Computed values

Calculations on Zn2CdS2Te (P3m1, No. 156) (+0.5% biaxial strain in the (11-20) plane) with GGA-PBEsol yield a theoretical E_gap of 0.00 eV.

With HSE06@PBE, we obtain for B6O (R-3m, No. 166) (+1.6% uniaxial strain along [1-100]) a theoretical E_gap of 2.79 eV.

With r2SCAN meta-GGA, we obtain for W2NbCN2 (Cm) (Cm order with 67% unlike pairs) a theoretical E_gap of 0.00 eV.

Calculations on CrZr3N4 (C2/m, No. 12) (at 10 GPa) with HSE06 hybrid DFT yield a theoretical E_gap of 0.00 eV.

With HSE06 hybrid DFT, we obtain for TaYO4 (P-4m2, No. 115) a theoretical E_gap of 3.94 eV. Measurements on TaYO4 (P2/c) find an optical gap of 5.1 eV (at an unstated temperature, from absorption and luminescence, on a powder).

Calculations on Sn2ZrPb3O9 (Cmmm, No. 65) (on the lattice of Pb3ZrTi2O9) with PBE+U yield a theoretical E_gap of 2.67 eV.

With RPBE+D3, we obtain for Bi2SeTe2 (R-3m, No. 166) (remark: doubtful: the gap is so narrow that the bands may be crossed or inverted) a theoretical E_gap of 0.08 eV. Measurements on it find a band gap of 0.3 eV.

With GW (G0W0@PBE), we obtain for rock-salt LiCl (Fm-3m, No. 225) a theoretical E_gap of 9.11 eV. In experiments on it, the band gap is 9.4 eV (NaCl structure).